## copper pyrophosphate (Cu₂P₂O₇) (P1̄, #2)
r²SCAN+rVV10 results
Young's modulus: 88 GPa

## ZnMoO4 (I-4)
r2SCAN meta-GGA results
calculated least direct gap: 4.83 eV
lab value: ZnMoO4 (wolframite, P2/c): band gap 3.22 eV

## NiPd2Cu (P4/mmm), (211) surface
DFT (PBEsol) results
surface energy: 2.03 J/m²

## Mn₂FeGa intermetallic (I4/mmm, #139)
r2SCAN meta-GGA results
largest atomic moment: 3.37 μB
magnetisation: 0.00 T
size of the spin polarisation at Fermi level: 0.00 %
lead of parallel spins over the best other order: -22 meV per magnetic atom
lab value: saturation moment per atom 0.1775 μB (tetragonal Heusler (D0_22-type), 5 K, magnetometry)

## gallium hafnium fluoride (GaHfF₇) (P2₁/c, #14)
r2SCAN meta-GGA results
density: 5.81 g/cm³
energy above competing phases: 6 meV/atom
cohesive energy: 5.25 eV/atom

## germanium disulfide (GeS₂) (Cc, #9)
diffusion Monte Carlo on cohesion (with LDA's fixed nodes) results
cohesive energy by diffusion Monte Carlo: 3.45 eV per atom
lab value: GeS2 (phase not stated): cohesive energy 3.63 eV per atom (heats of formation)

## Sr6(O2)7 (C2/m)
r2SCAN meta-GGA results
volume: 14.4 Å³ per atom

## thulium nickel phosphide (TmNiP) (P6₃/mmc, #194)
r2SCAN meta-GGA results
remark: 4f levels left out
calculated band gap: 0.00 eV

## nickel aluminum germanide (NiAl₃Ge₃) (R3m, #160)
r2SCAN meta-GGA results
volume: 18.7 Å³ per atom

## silica (SiO₂) (I4̄3m, #217)
r²SCAN0 results
magnetic moment: 0.00 μB per atom

## copper cobalt scandium fluoride (CuCoScF₇) (P1̄, #2)
r²SCAN+U results
formation energy: -2.93 eV per atom

## LiGa(CO₃)₂·10H₂O (P1̄, #2)
r²SCAN+rVV10 results
calculated band gap: 5.24 eV

## Li₃In₃Sn₅ intermetallic (P4̄2m, #111), (100) face
r²SCAN+rVV10 results
work function: 4.50 eV

## W4MnB4 (Immm)
r2SCAN meta-GGA results
volume: 10.6 Å³ per atom

## magnesium manganese oxide (MgMn₃O₄) (P4̄3m, #215)
r²SCAN+U results
volume: 12.9 Å³ per atom

## strontium cobalt nitride (Sr₂CoN₂) (I4/mmm, #139)
r2SCAN meta-GGA results
shear modulus: 42 GPa
Young's modulus: 106 GPa